Q: What does GGA-PBE give for Cd-site Mg in CdIn2Li4Pd in R3m (1 in 4)?
A: The lattice parameter along the a axis is 4.654 Å, the unit-cell parameter c is 22.94 Å, the average bond length at the dopant site (14 nearest neighbors) is 3.096 Å and the change in average atomic volume is 0.238 %.

Task: estimate the GGA-PBEsol result for the (100) surface of Co2Al3 in C2/m (14.8 Å film) (remark: doubtful: the cells may differ in a second way, such as a distortion that only some of them made, so their differences needn't come from the stated change).
Answer: average nearest-neighbor distance ⟨d_NN⟩ 2.411 Å, film thickness measured between the outermost atomic centers 12.74 Å and minimum distance between any two atoms 2.350 Å

Q: What does GGA-PBEsol give for Rh2Sn in Pnma?
A: The cell volume per atom is 15.6 A^3/atom.
In the lab, it shows a volume of 15.94 Å³/atom (diffraction).

Task: estimate the GGA-PBE result for Ca2F6Sr(110) in Immm (13.0 Å film).
Answer: average nearest-neighbor distance ⟨d_NN⟩ 2.395 Å, film thickness measured between the outermost atomic centers 11.36 Å and minimum distance between any two atoms 2.359 Å